Simulation summary

TlLuS2 (P-3m1); r2SCAN+rVV10; compression modulus 55 GPa
Ag<sub>11</sub>Yb<sub>3</sub> (Amm2, #38); r²SCAN; compression modulus 68 GPa
LuSF (Pnma); r²SCAN; compression modulus 95 GPa
Ti<sub>5</sub>La<sub>5</sub>KO<sub>18</sub> (R3, #146); r²SCAN; compression modulus 170 GPa
GaBeCo<sub>4</sub>Si<sub>2</sub> (R-3m, #166); r²SCAN; compression modulus 227 GPa
MoSc<sub>2</sub>O<sub>6</sub> (P321, #150); r2SCAN+U; compression modulus 168 GPa
BiSmRa<sub>2</sub>O<sub>6</sub> (Fm-3m, #225); r²SCAN; compression modulus 123 GPa
NiAs-type BeTe; r²SCAN; compression modulus 69 GPa [experiment: BeTe (zinc blende (B3), F-43m): bulk modulus 66.8 GPa (powder, 300 K)]
AuCs<sub>3</sub>Te<sub>2</sub> (C2/c, #15); r2SCAN+rVV10; compression modulus 13 GPa
weberite-type La3TaO7 (Cmcm); r²SCAN; compression modulus 130 GPa
Zn(NH<sub>3</sub>)CN<sub>2</sub> (P2<sub>1</sub>2<sub>1</sub>2<sub>1</sub>, #19); r2SCAN+rVV10; compression modulus 24 GPa
Ti<sub>3</sub>Sr<sub>2</sub>Ba<sub>2</sub>GeO<sub>12</sub> (Pn-3m, #224); r²SCAN; compression modulus 159 GPa
NaTl-type ZnLi; r²SCAN; compression modulus 48 GPa
Ag3Sn (I4/mmm); r²SCAN; compression modulus 87 GPa
Na24BeTe7F12 (P3m1); r²SCAN; compression modulus 34 GPa
Tl<sub>2</sub>SiF<sub>6</sub> (Fm-3m, #225); r2SCAN+rVV10; compression modulus 30 GPa